Simulation summary

When bulk AgInSe2 (chalcopyrite, I-42d) is measured, the band gap is 1.23 eV (200 K, optical absorption). Calculations on the (110) surface of chalcopyrite AgInSe2 [I-42d] (4.3 Å film) with DFT (LDA) yield a calculated smallest direct gap of 1.945 eV. Calculations on orthorhombic AsBa₄Br₅ [Immm, orthorhombic] with WC yield a calculated smallest direct gap of 1.529 eV. With hybrid DFT (HSE06), we obtain for the tetragonal ordered Mg₀.₂Hg₀.₈Se (1 0 0) surface [I4̄m2, tetragonal] (thickness t = 6.5 Å) a calculated smallest direct gap of 1.437 eV. Calculations on the (101) surface of In2AlTe4 [I-42m] (11.3 Å film) with DFT (PBEsol) (remark: doubtful: the gap is so narrow that the bands may be crossed or inverted) yield a calculated smallest direct gap of 0.230 eV. Calculations on a (001) surface slab of AgBS₂ (thickness t ≈ 9 Å (ordered-cell indices), Te substitution at the outermost S sites) with HSE12 yield a calculated smallest direct gap of 2.633 eV. Calculations on orthorhombic O₄ScTa [Pmn2₁, orthorhombic] with DFT (PBEsol) yield a calculated smallest direct gap of 4.181 eV. With hybrid DFT (HSE06), we obtain for the (110) surface of MgHgSe2 [I-42d] (8.5 Å film) a calculated smallest direct gap of 2.344 eV. With sX-LDA, we obtain for a (100) surface slab of F₂HTl (thickness t ≈ 9 Å (ordered-cell indices), Cl substitution at the outermost F sites) a calculated smallest direct gap of 3.507 eV. With DFT (PBEsol), we obtain for tetragonal Al₂GeS [I4̄2d, tetragonal] a calculated smallest direct gap of 1.420 eV. With HISS+SOC, we obtain for the tetragonal ordered Cs₀.₂Rb₀.₈Br (1 0 0) surface [I4/mmm, tetragonal] (thickness t = 9.8 Å) a calculated smallest direct gap of 5.169 eV. With hybrid DFT (HSE06), we obtain for the alpha-Cl₄Th (0 0 1) surface (thickness t = 12.8 Å) a calculated smallest direct gap of 5.575 eV. Calculations on tetragonal FH₅Rb₂Si [I4mm, tetragonal] with revTPSS yield a calculated smallest direct gap of 3.885 eV. In the lab, WMoS2Se2 (alloy, P63/mmc) shows an optical gap of 1.74 eV (nanostructure, UV-Vis absorbance). Calculations on a sheet of WMoS2Se2 [P2/m] (3 layers) with HSE06+D3 yield a calculated smallest direct gap of 2.009 eV. With TM, we obtain for monoclinic MoSSe₃W [P2₁/m, monoclinic] a calculated smallest direct gap of 1.332 eV. With hybrid DFT (HSE06), we obtain for the rhombohedral Ge₄Se₂SnTe₃ (112̄0) surface [R3m, rhombohedral] (thickness t = 4.1 Å) a calculated smallest direct gap of 1.351 eV. With HSE06+D3, we obtain for a freestanding sheet of monoclinic HfS₈TiZr₂ [Pm, monoclinic] (2-layer slab) a calculated smallest direct gap of 1.526 eV. Calculations on trigonal Cd₂MgSe₂Te [P3m1, trigonal] with hybrid DFT (HSE06) yield a calculated smallest direct gap of 1.304 eV. Calculations on the monoclinic Br₃LiSn (0 1 0) surface [P2₁/m, monoclinic] (thickness t = 6.5 Å) with hybrid DFT (HSE06) yield a calculated smallest direct gap of 3.131 eV. With HSE03, we obtain for tetragonal AsCa₂H [P4/nmm, tetragonal] a calculated smallest direct gap of 2.045 eV. With hybrid DFT (HSE06), we obtain for a (11-20) film of PbTe (about 11 Å thick, with Hg for the outermost Pb) a calculated smallest direct gap of 1.138 eV. Calculations on the trigonal C₄Hf₂SiTi (112̄0) surface [P3m1, trigonal] (thickness t = 6.8 Å) with hybrid DFT (HSE06) yield a calculated smallest direct gap of 1.490 eV. With HSEsol, we obtain for the tetragonal LiNaO₄Se (1 0 0) surface [I4̄, tetragonal] (thickness t = 7.9 Å) a calculated smallest direct gap of 5.922 eV. Calculations on the tetragonal BiBrCa₄Te₂ (1 0 0) surface [I4/mmm, tetragonal] (thickness t = 6.3 Å) with HISS+SOC yield a calculated smallest direct gap of 2.128 eV. Calculations on the monoclinic CdHg₄S₆Zn (0 1 0) surface [Cm, monoclinic] (thickness t = 12.2 Å) with hybrid DFT (HSE06) yield a calculated smallest direct gap of 1.654 eV.